Calculated properties

| Formula | Symmetry | Theory | Result | expt. |
|---|---|---|---|---|
| Mo | Im-3m | AM05 | speed of sound for longitudinal waves 6.61 km/s; transverse elastic wave velocity 3.52 km/s; Debye temperature 470 K | longitudinal speed of sound = 6.3 km/s, transverse speed of sound = 3.35 km/s (polycrystal, 295 K), Debye temperature = 440 K (calorimetric, isotope 100Mo, reprocessed to remove carbon, steady-state calorimetry) |
| HgTe | F-43m | optB88-vdW | B_0 36 GPa | bulk modulus = 45.5 GPa |